Computed values

Crystal & Symmetry & Method & Volume per atom [Å³/atom] & experimental value \\
\hline
rhombohedral Rb$_7$InGe$_8$Te$_{12}$ & #146 & r2SCAN+rVV10 & 35.9 & - \\
Na3BO3 & P21/c & r2SCAN & 11.9 & volume 12.18 Å³/atom (diffraction) \\